DFT results

We ran r2SCAN+rVV10 on tetragonal sodium ruthenium arsenide NaRuAs in P4/nmm and found that its ρ is 5.87 g/cm^3, its cohesive energy Ec is 4.10 eV per atom and its DOS at EF is 0.266 per eV per atom.

When TiP2O7 in Pa-3 is calculated with r²SCAN, the r2SCAN electronic dielectric constant is 3.43.

When tetragonal yttrium gallium sulfide Y4GaS3 in I4/mmm is calculated with r²SCAN, the average volume per atom is 22.4 Å3/atom.

When GaAs containing 10^16.8 Zn atoms/cm³, grown at 620 °C and anion richness 0.5 (0 = anion-poor, 1 = anion-rich) is calculated with r2SCAN, the log10 of the hole concentration in cm⁻³ is 16.79, the log10 of the solubility limit in cm⁻³ is 20.37 and the dopant supersaturation is -1.22 eV.

When cryolite-type potassium hexafluoroyttrate in P21/c is calculated with r²SCAN, the ρ is 2.88 g/cm^3, the E_compound − E_competing phases is 22 meV/atom and the cohesive energy Ec is 4.77 eV per atom.

When hexagonal intermetallic Th3RhIr2Sn3 in P-6m2 is calculated with r²SCAN, the total magnetic moment per atom is 0.00 μ_B/atom.

We ran r²SCAN on the orthorhombic intermetallic Ba2Pd2Cd(112) surface in Immm and found that its E_vac − EF is 2.40 eV.

We ran r2SCAN+rVV10 on tetragonal lithium indate and found that its average volume per atom is 10.7 Å3/atom.

We ran r²SCAN on alpha-lithia and found that its average volume per atom is 8.0 Å3/atom. In the lab, Li2O (Fm-3m) shows a volume of 8.26 Å³/atom (diffraction).

We ran LDA on germanium (111) surface strained by −2% with bromine, fluorine and nitrogen each occupying a third of the sites (remark: counted from the hydrogen-terminated face) and found that its induced surface stress Δσs is 4.02 N/m.

When Si: the Si(001) surface with 2 N and 2 H added, structure 2206ae is calculated with r²SCAN, the relative energy (starting structure = 0) is -0.46 eV.

We ran r2SCAN+rVV10 on MgMo4B4 in P-4m2 and found that its ρ is 7.39 g/cm^3, its E_compound − E_competing phases is 25 meV/atom, its cohesive energy Ec is 6.12 eV per atom and its DOS at EF is 0.30 per eV per atom.

We ran r²SCAN on tetragonal ThSi2PoO8 in I-4m2 and found that its ρ is 6.67 g/cm^3, its E_compound − E_competing phases is 30 meV/atom and its cohesive energy Ec is 6.16 eV per atom.

When orthorhombic intermetallic LaHfIr2 in Cmcm is calculated with r2SCAN+rVV10, the total magnetic moment per atom is 0.00 μ_B/atom.

When BaIr3B2 in P6/mmm is calculated with r²SCAN, the formation enthalpy is -0.44 eV per atom.

We ran r2SCAN on CuGaO2 (dopant: Mg, doping density: 10^20.6/cm³, growth: 880 °C at anion share 1 and Cu share 1) and found that its acceptor transition level relative to the VBM is 0.452 eV.